DFT results

Crystal, Space group, System, lab value, Method, Remark, Result
In2Al2SbPAs2, "P1, No. 1", "P1 site ordering, fraction of unlike pairs = 67%", -, DFT-LDA, doubtful: it includes the strain energy of another functional's geometry, energy relative to the Pm order -2.161 meV/atom
Cd5Hg3Te8, "Pm, No. 6", "Pm site ordering, fraction of unlike pairs = 33%", -, DFT (r2SCAN), -, volume 35.4 Å³/atom
GaAl7As4Sb4, Cm, -, -, HSE06@PBE, -, theoretical smallest direct gap 1.125 eV
In2Al2SbAs3, "Pm, No. 6", -, -, DFT (r2SCAN), doubtful, hole mass (harmonic mean over directions) 0.169 m_e
TiTaRu2, P4/mmm, -, -, DFT (PBE), -, lowest optical phonon at the zone centre (negative if imaginary) 122.5 cm⁻¹
In3GaP4, P-43m, -, -, DFT (PBE), -, volume 24.9 Å³/atom
Ca2P, R-3m, -1% biaxial strain in the (0001) plane, -, r2SCAN+D3(BJ), -, lattice constant a 4.155 Å; lattice constant c 20.31 Å; density 1.823 g/cm³; mean distance to the nearest neighbour 2.810 Å; shortest distance from P to its first shell of neighbours 2.810 Å; longest distance from P to its first shell of neighbours 2.810 Å
rhenium nitride tetrachloride, "I4, No. 79", +1.6% uniaxial strain parallel to [001], "unstrained ReNCl4 (I4): a = 8.267, c = 4.051 Å (crystal structure determination)", r2SCAN+rVV10, -, lattice constant a 8.149 Å; lattice constant c 4.079 Å; density 4.194 g/cm³; mean distance to the nearest neighbour 2.086 Å; shortest distance from Re to its first shell of neighbours 1.674 Å; longest distance from Re to its first shell of neighbours 1.674 Å
Mg2STe, P3m1, -1% biaxial strain in the (0001) plane, -, DFT (PBEsol), -, lowest optical phonon at the zone centre (negative if imaginary) 26.56 cm⁻¹; mean electronic relative permittivity 5.083; long-wavelength refractive index (mean over directions) 2.255
PbCa3O4, "C2/m, No. 12", -, -, DFT (PBEsol), without LO-TO splitting, highest zone-center phonon frequency 450 cm-1
Mo2Se3Te, P3m1, +1.2% uniaxial strain along [11-20], "Mo2Se3Te (alloy, P63/mmc): optical gap = 1.42 eV (1 layer, photoluminescence peak)", hybrid DFT (HSE06), -, theoretical smallest direct gap 1.465 eV
CuBiBr2I2, P2/m, at 3 GPa, -, r2SCAN+rVV10, -, theoretical band gap 0.64 eV
BaSrPbSnO6, "P3m1, No. 156", -, -, DFT (PBE), -, volume 19.2 Å³/atom
HfZrTi2O8, "Pmmm, No. 47", (001) in-plane biaxial strain of -2%, -, DFT (PBE), -, lattice constant a 3.061 Å; lattice constant b 6.598 Å; lattice constant c 6.821 Å; density 5.947 g/cm³; mean distance to the nearest neighbour 1.993 Å; shortest distance from O to its first shell of neighbours 1.936 Å
NaH2As3O9, "P-1, No. 2", (001) in-plane biaxial strain of +0.5%, -, DFT (PBEsol), -, longest distance from O to its first shell of neighbours 1.866 Å; strain normal to the (001) plane -0.417 %
SrIn4, "I4/mmm, No. 139", -, -, DFT (PBEsol), -, density 6.375 g/cm³; mean distance to the nearest neighbour 3.017 Å; lattice constant a 4.861 Å; lattice constant c 12.06 Å; mean distance from the In site to its first shell of neighbours 2.910 Å
SnSiS4, C2, -, -, SCAN, doubtful, hole mass (harmonic mean over directions) 1.490 m_e
WMo3O12, -, "sheet, +2% uniaxial strain in its plane, at right angles to a shortest lattice vector", -, DFT (PBEsol), doubtful, electron affinity 8.00 eV
Si2CGe, "P3m1, No. 156", external pressure of 8 GPa, -, DFT-LDA, doubtful, lattice constant a 3.238 Å; lattice constant c 11.99 Å; density 4.294 g/cm³; longest distance from C to its first shell of neighbours 1.947 Å; change in volume -8.354 %
CoFe7B4, Cmm2, -, -, PET-OMat-S (machine-learned potential), -, lowest optical phonon at the zone centre (negative if imaginary) 112.7 cm⁻¹
Ba2PtH6, "Cmce, No. 64", -, -, DFT (PBEsol), -, formation energy -0.59 eV/atom
WMoO6, "Pmc21, No. 26", +0.5% uniaxial strain parallel to [010], -, rVV10, -, lattice constant a 3.742 Å; lattice constant b 3.895 Å; lattice constant c 14.16 Å; density 6.049 g/cm³; mean distance to the nearest neighbour 1.790 Å; shortest distance from Mo to its first shell of neighbours 1.686 Å
Mg4SeTe3, "Cm, No. 8", -, -, DFT (PBEsol), -, theoretical smallest direct gap 2.147 eV
Ba2BiTaO6, "Pmm2, No. 25", -, -, rev-vdW-DF2, doubtful, hole mass (harmonic mean over directions) 1.130 m_e
gamma′-Ni2Fe2N, -, -, -, MACE-MPA-0 (machine-learned potential), -, formation energy -0.07 eV/atom
SnMoTe4, P3m1, -, -, rev-vdW-DF2, -, density of states within about 0.2 eV of the Fermi level 0.626 states/eV per atom
indium, "R-3m, No. 166", -, "In (face-centred tetragonal, I4/mmm): density = 7.31 g/cm³ (293 K)", DFT (r2SCAN), -, density 5.829 g/cm³; mean distance to the nearest neighbour 2.900 Å; lattice constant a 8.010 Å; lattice constant c 21.19 Å; mean distance from the In site to its first shell of neighbours 3.020 Å
Hf6AlSiC4, "P-6m2, No. 187", -, -, DFT (PBE), -, density 10.84 g/cm³; mean distance to the nearest neighbour 2.373 Å; lattice constant a 3.295 Å; lattice constant c 19.13 Å; mean distance from the Hf site to its first shell of neighbours 2.296 Å
bcc iron, -, -, "shear modulus = 81.6 GPa (293 K, soft), Young's modulus = 210 GPa (99% Fe), C11 = 230 GPa (α, single crystal, 298 K)", DFT (PBE), -, density of states within about 0.2 eV of the Fermi level 0.970 states/eV per atom; mean Fermi velocity 3.972 10⁵ m/s; spin polarisation near the Fermi level 46.40 %; shear modulus (Hill average) 84.76 GPa; Young's modulus (Hill average) 221.3 GPa; elastic constant C11 278.4 GPa
Pb3SnHf2O9, "P4/mmm, No. 123", -, -, vdW-DF2, -, theoretical band gap 2.58 eV
MoSTe, R3m, -1.5% biaxial strain in the (0001) plane, -, PBE+rVV10L, -, volume 21.0 Å³/atom
Mg4SnSiO8, "F-43m, No. 216", -, -, DFT (PBEsol), -, static dielectric constant 9.5